Calculated properties

We ran MACE-MPA-0 (machine-learned potential) on Pd2Si (I4/mmm) (remark: doubtful) and found that its volume is 15.7 Å³ per atom. In experiments on Pd2Si (P-62m), the volume is 13.94 Å³/atom (diffraction). We ran r2SCAN meta-GGA on Sc5Al2P7 (C2/m) (-1% biaxial strain in the (010) plane) and found that its volume is 17.9 Å³ per atom. We ran PBE+D3(BJ) on SnTiS4 (#12) and found that its volume is 20.4 Å³ per atom. When Zn3CdS4 (#156) is calculated with DFT (PBE), the volume is 21.5 Å³ per atom. When Nb3Al4C6 (#166) is calculated with DFT (PBE), the volume is 11.4 Å³ per atom. We ran DFT (PBE) on AlInN2 (#156) (P = 6 GPa) and found that its volume is 12.8 Å³ per atom. When cobalt monogermanide (CoGe) (#221) is calculated with PET-OMat-S (machine-learned potential), the volume is 12.5 Å³ per atom. We ran AM05 on MgCdS2 (#160) (biaxial ε∥ = +1%, (0001) plane) and found that its volume is 24.6 Å³ per atom. We ran r2SCAN meta-GGA on In2Sc5N7 (#12) and found that its volume is 11.8 Å³ per atom. When Zn2CdMgO4 (#25) is calculated with DFT-LDA, the volume is 12.4 Å³ per atom. We ran PET-OMat-S+D3(BJ) (machine-learned potential) on Mg3H4Se5 (#164) (P = 4 GPa) and found that its volume is 16.2 Å³ per atom. When MnFe2Pd3Ni6 (Pmm2) is calculated with DFT (PBEsol), the volume is 11.9 Å³ per atom. We ran SevenNet-0 (machine-learned potential) on Pd2Pt (#139) (under uniaxial strain of -1% in the [100] direction) and found that its volume is 15.5 Å³ per atom. We ran DFT-LDA on TaTiHfN3 (#164) (biaxial ε∥ = +0.75%, (0001) plane) and found that its volume is 10.3 Å³ per atom. We ran PBE+D3(BJ) on Ga4In4SSe7 (#6) (under uniaxial strain of -1.2% in the [010] direction) and found that its volume is 26.4 Å³ per atom. We ran WC on CuCoMo6 (#200) and found that its volume is 14.3 Å³ per atom. When Ti2LaKO6 (#121) (biaxial ε∥ = +3%, (001) plane) is calculated with DFT (PBEsol), the volume is 12.2 Å³ per atom. When ZrS2 (P-3m1) is calculated with PBE+D3(BJ), the volume is 21.7 Å³ per atom. We ran MACE-MPA-0 (machine-learned potential) on KAsO2 (Pbcm) (-1% biaxial strain in the (100) plane) and found that its volume is 19.2 Å³ per atom. As measured, unstrained KAsO2 (Pbcm) has a volume of 18.03 Å³/atom (diffraction). When Li2Ag2Sn2Sb3As (Fmm2) is calculated with PET-OMat-S (machine-learned potential), the volume is 27.2 Å³ per atom. We ran MACE-MPA-0+D3(BJ) (machine-learned potential) on TiZrBa2O6 (#123) (biaxial ε∥ = +1%, (001) plane) and found that its volume is 14.2 Å³ per atom. When LiY6In (#187) is calculated with r2SCAN meta-GGA, the volume is 29.5 Å³ per atom. We ran PET-OMat-S (machine-learned potential) on Ca2HfMnBi4 (P-4m2) and found that its volume is 28.3 Å³ per atom. When HfO2 (P42/nmc) (+0.8% uniaxial strain along [100]) is calculated with r2SCAN meta-GGA, the volume is 11.1 Å³ per atom. When unstrained HfO2 (P21/c) is measured, the volume is 11.53 Å³/atom (diffraction).